chromium(III) sulfate (R-3) by B3LYP -> E<sub>f</sub> -1.67 eV per atom; vs observed: formation enthalpy = -695.7 kcal/mol (298 K)
zircon dysprosium vanadate by RPBE -> E<sub>f</sub> -2.91 eV per atom
Na<sub>2</sub>In<sub>2</sub>SiS<sub>6</sub> (Cc) by PBE -> E<sub>f</sub> -0.86 eV per atom
EuMg2Sb2 (P-3m1) by r2SCAN, corrected for spin-orbit coupling -> E<sub>f</sub> -0.92 eV per atom
rutile manganese(II) fluoride (P4<sub>2</sub>/mnm) by revTPSS -> E<sub>f</sub> -2.30 eV per atom; vs observed: formation enthalpy = -803 kJ/mol (298 K)
C15 HfCo2 (Fd-3m) by r2SCAN0 -> E<sub>f</sub> -0.22 eV per atom; vs observed: formation enthalpy = -118 kJ/mol (by direct synthesis calorimetry)
cadmium telluromolybdate (P-42<sub>1</sub>m) by PBEsol -> E<sub>f</sub> -1.54 eV per atom
CsCl-type TmAu (Pm-3m) by optB86b-vdW -> E<sub>f</sub> -0.93 eV per atom
scandium chloride (R-3) by r2SCAN+D4 -> E<sub>f</sub> -2.50 eV per atom; vs observed: formation enthalpy = -225.44 kcal/mol (298 K, solution calorimetry)
Cu12Sb4S13 (I-43m) by HSE06, corrected for spin-orbit coupling -> E<sub>f</sub> -0.31 eV per atom; vs observed: formation enthalpy = -929.8 kJ/mol (powder, 298 K, EMF with a Cu+ solid electrolyte)
tetragonal potassium superoxide (I4/mmm) by BLYP -> E<sub>f</sub> -0.92 eV per atom; vs observed: formation enthalpy = -284.93 kJ/mol (298 K)
K<sub>3</sub>SmGa<sub>3</sub>B<sub>12</sub>S<sub>12</sub>I (P6<sub>3</sub>22) by rVV10 -> E<sub>f</sub> -0.82 eV per atom